Computed values

tetragonal Zn2OS in No. 122
functional: vdW-DF2
formation energy: -1.30 eV per atom

orthorhombic Zn4GaAl in No. 47
functional: SG4
volume: 15.1 Å³ per atom

LaPd4Al3 in R-3m
functional: HSE06
bulk modulus: 111 GPa

AuPSeS in P1
functional: optB88-vdW
volume: 24.3 Å³ per atom

triclinic Li3MgSc4Pt4 in No. 2
functional: PET-MAD-S 1.6 (machine-learned potential)
transverse speed of sound in a polycrystal: 2.101 km/s
elastic Debye temperature: 270.4 K

orthorhombic Ba2Sc2Ag2S4TeSe in No. 38
functional: vdW-DF
mean electron effective mass: 1.00 electron masses

Ba2Fe2Rh2SbAs3 in C2
functional: MS-B86bl
volume: 21.5 Å³ per atom

cubic FeCo2Ga in No. 225
functional: WC
net magnetic moment: 1.25 μB per atom
lab value: saturation moment per atom = 1.292 μB

cubic VPd2Al in No. 225
functional: PBEsol
remark: not the ground state
formation energy: -0.44 eV per atom

orthorhombic TaW4Ru in No. 35
functional: MACE-MPA-0 (machine-learned potential)
bulk modulus: 325 GPa

hexagonal LiBaBi in No. 194, lattice fixed to that of LiBaSb
functional: SOGGA11-X
calculated band gap: 2.35 eV

rhombohedral Ga2Al3P3As2 in No. 160, +1% biaxial strain parallel to (0001), zero out-of-plane strain
functional: r2SCAN
mean distance to the nearest neighbour: 2.400 Å
shortest distance from P to its first shell of neighbours: 2.374 Å
longest distance from P to its first shell of neighbours: 2.411 Å

orthorhombic GeH3Cl in No. 36, at p = 4 GPa
functional: HSE06+D3
remark: without LO-TO splitting
highest zone-center phonon frequency: 2284 cm⁻¹

cubic Zn6Ag2B in No. 225
functional: SCAN
remark: doubtful: it includes the strain energy of another functional's geometry
formation energy: 0.22 eV per atom

Al4NPAs2 in P-42m, +2% biaxial strain in the (001) plane
functional: GFN1-xTB (tight binding)
volume: 19.2 Å³ per atom

tetragonal SrAl2Te4 in No. 125, biaxial ε∥ = -1%, (110) plane
functional: PBEsol
lowest optical phonon at the zone centre (negative if imaginary): 39.05 cm⁻¹